| Crystal | Space group | Case | Functional | Remark | Result | experiment |
|---|---|---|---|---|---|---|
| FeBr$_{3}$ | R$\bar{3}$, #148 | - | TASK | not the ground state | maximum atom-resolved spin moment 4.052 μ_B | ordered moment = 4.9 μB (single crystal, for Fe, 4.8 K, single-crystal neutron diffraction) |
| CmCl$_{3}$ | P6$_{3}$/m, #176 | [11$\bar{2}$0]–[1$\bar{1}$00] shear strain: +1.2% | DFT-PBEsol | - | maximum atom-resolved spin moment 6.674 μ_B; E(ε) − E(0) 0.209 meV/atom; shear stress τ 0.195 GPa | - |
| GdVO$_{4}$ | I4$_{1}$/amd, #141 | - | DFT (r2SCAN) | - | maximum atom-resolved spin moment 6.750 μ_B | - |
| Ag2CuF4 | Cmce | -0.5% biaxial strain in the (001) plane | RS-DDH | - | maximum atom-resolved spin moment 0.783 μ_B | - |
| RbKMoCl$_{4}$Br$_{2}$ | C2, #5 | - | HISS | - | maximum atom-resolved spin moment 1.569 μ_B | - |
| SrMnSn | P4/nmm, #129 | P = 2 GPa | DFT (r2SCAN) | - | maximum atom-resolved spin moment 4.103 μ_B | - |
| Sr$_{2}$RuFeSe$_{6}$ | C2/m, #12 | - | HSE12 | not the ground state | maximum atom-resolved spin moment 3.847 μ_B | - |
| TbOF | Cmme, #67 | - | DFT-PBEsol | - | maximum atom-resolved spin moment 5.819 μ_B | - |
| TaNbV$_{2}$O$_{6}$ | R3, #146 | ferromagnetic (0001) planes stacked antiferromagnetically | rMS-RPBEl | - | maximum atom-resolved spin moment 2.238 μ_B | - |
| Sr2MnWO6 | P21/c | +0.8% biaxial strain in the (100) plane | DFT-PBEsol | not the ground state | maximum atom-resolved spin moment 4.149 μ_B; E(ε) − E(0) 1.103 meV/atom; mean in-plane stress σ$_{∥}$ (positive = tensile) 1.762 GPa | unstrained Sr2MnWO6 (P21/c): ordered moment = 4.54 μB (for Mn, 2.4 K, neutron powder diffraction) |
| C$_{8}$H$_{24}$N$_{6}$NiO$_{4}$ | P$\bar{1}$, #2 | - | M08-SO | - | maximum atom-resolved spin moment 1.672 μ_B | - |
| MgMnSe$_{2}$ | P$\bar{4}$m2, #115 | (001)-plane biaxial strain: +2% | mTASK | doubtful: the cells may be in different spin or electronic states, so their differences needn't come from the stated change | maximum atom-resolved spin moment 4.591 μ_B | - |